Task: estimate the PBEsol result for tetragonal Co8FeMn10Ni in I4/mmm.
Answer: average volume per atom 11 Å³/atom

Task: estimate the EV93 result for LaAu2Ag2 in I4/mmm.
Answer: calculated Eg 0.0 eV

Task: estimate the PET-OMat-S (machine-learned potential) result for neutral Zr on the Ti site (Zr_Ti) (site 2 of 3) in monoclinic N6NbTi3Zr2 in Pm (24-atom supercell, referenced to the pure elements).
Answer: formation energy E_f 0.0 eV

Q: What does r2SCAN give for a neutral Sc-on-Pd antisite (14-fold site) in Sc5RhPd4 in P4/mmm (40-atom cell)?
A: The average outward displacement of the defect's nearest neighbors is 0.037 Å and the maximum host-atom displacement Δr_max is 0.230 Å.

Q: What does OFR2 give for neutral Hf on the Cu site (Hf_Cu) in cubic AlCu4Hf in F-43m (48-atom supercell, referenced to the pure elements) (remark: doubtful: it includes the strain energy of another functional's geometry)?
A: The formation energy E_f is 1.6 eV.

Q: What does WC give for the (11-20) surface of Co4PdNi in P-6m2 (5.1 Å film) (remark: doubtful: it includes the strain energy of another functional's geometry)?
A: The surface formation energy is 2.8 J/m2.

Task: estimate the r2SCAN-L result for orthorhombic Al4Cd3Ga4LiTi4 in Fmm2 (remark: doubtful: it includes the strain energy of another functional's geometry).
Answer: mixing energy relative to CdTiAlGa and LiTiAlGa in the Pmm2 structure 1.719 meV per atom

Q: What does PBEsol give for hexagonal Al3Ga2IrSc3 in P-62m (remark: without LO-TO splitting)?
A: The highest-frequency Γ mode without LO–TO splitting is 383 cm^-1.

Q: What does optPBE-vdW give for a neutral O vacancy (site 4 of 4) in Rb4CuSi2O7 in P-1 (28-atom cell) (remark: doubtful: the moment doesn't fit the electron count, so bands are partly filled on this k-mesh)?
A: The total magnetic moment per cell is 0.871 Bohr magnetons and the maximum site-projected spin moment is 0.245 Bohr magnetons.

Task: estimate the LDA result for cubic MgRh4Sr in F-43m.
Answer: mean density of states in a window of roughly ±0.4 eV centred on EF 1.189 states/eV per atom

Q: What does HSE06 give for Sn on the Sb site (Sn_Sb) in double perovskite Ba2O6SbSc (1/4 substitution) (remark: doubtful: the moment doesn't fit the electron count, so bands are partly filled on this k-mesh)?
A: The calculated maximum bandgap in the neighbourhood of the Fermi energy is 4.998 eV, the calculated HOMO-LUMO energy gap ΔEHL is 0.000 eV, the total magnetic moment per cell is 0.500 Bohr magnetons and the maximum site-projected spin moment is 0.066 Bohr magnetons.
As measured, undoped Ba2O6SbSc (Fm-3m) has a band gap of 4.2 eV (powder, diffuse reflectance).

Task: estimate the PBEsol result for a (1 1 0)-oriented tetragonal La2NiY surface in P4mm (9.8 Å thick film).
Answer: workfunction 2.9 eV

Task: estimate the r2SCAN result for monoclinic AlGa2Sr2 in C2/m.
Answer: mean density of states in a window of roughly ±0.4 eV centred on EF 0.470 states/eV per atom

Task: estimate the HSE06 result for neutral Fr on the Rb site (Fr_Rb) in trigonal Br3FrRb2 in P-3m1 (periodic cell with 24 atoms).
Answer: calculated maximum bandgap in the neighbourhood of the Fermi energy 5.183 eV and calculated HOMO-LUMO energy gap ΔEHL 5.183 eV

Task: estimate the r2SCAN result for a (1 0 0)-oriented triclinic AgO6V2 surface in P-1 (13.8 Å thick film) (remark: doubtful).
Answer: ionisation energy 6.9 eV

Task: estimate the r2SCAN result for Co on the Ag site (Co_Ag) in monoclinic AgNaSe4Y2 in P2/m (1/4 substitution).
Answer: total magnetic moment per cell 2 Bohr magnetons and maximum site-projected spin moment 1.917 Bohr magnetons

Task: estimate the PBEsol result for a (0 0 1)-oriented tetragonal AlAu4 surface in I4/m (9.5 Å thick film).
Answer: mean density of states in a window of roughly ±0.2 eV centred on EF 0.362 states/eV per atom

Q: What does GAM give for a neutral O vacancy (site 5 of 7) in Mg2Nb2O7 in P-1 (44-atom cell)?
A: The calculated maximum bandgap in the neighbourhood of the Fermi energy is 2.322 eV and the calculated HOMO-LUMO energy gap ΔEHL is 1.081 eV.

Q: What does PET-MAD-S 1.6 (machine-learned potential) give for the (11-20) surface of Cd2Hg2STe3 in R3m (4.5 Å film)?
A: The surface formation energy is 0.2 J/m2.

Q: What does HSE06 give for neutral Sc on the Cu site (Sc_Cu) in cubic CuGaHfSc in F-43m (periodic cell with 32 atoms)?
A: The mean density of states in a window of roughly ±0.4 eV centred on EF is 0.422 states/eV per atom, the spin polarization ratio near the Fermi energy is 6.04 %, the total magnetic moment per cell is 9.213 Bohr magnetons and the maximum site-projected spin moment is 0.924 Bohr magnetons.

Q: What does WC give for P on the O site (P_O) in tetragonal ClNa3O4W in P4/nmm (1/16 substitution) (remark: doubtful: it includes the strain energy of another functional's geometry)?
A: The energy of substitution is 5.8 eV.

Task: estimate the DD-RSH-CAM result for Pt on the Si site (Pt_Si) in chalcopyrite magnesium silicon arsenide (1/16 substitution).
Answer: total magnetic moment per cell 2 Bohr magnetons and maximum site-projected spin moment 0.433 Bohr magnetons

Q: What does r2SCAN give for tetragonal CGe13 in I-4m2?
A: The mean density of states in a window of roughly ±0.4 eV centred on EF is 0.072 states/eV per atom.

Q: What does AM05 give for trigonal C4Hf3Si2W3 in P3m1 (remark: doubtful: it includes the strain energy of another functional's geometry)?
A: The formation enthalpy is -0.4 eV atom⁻¹.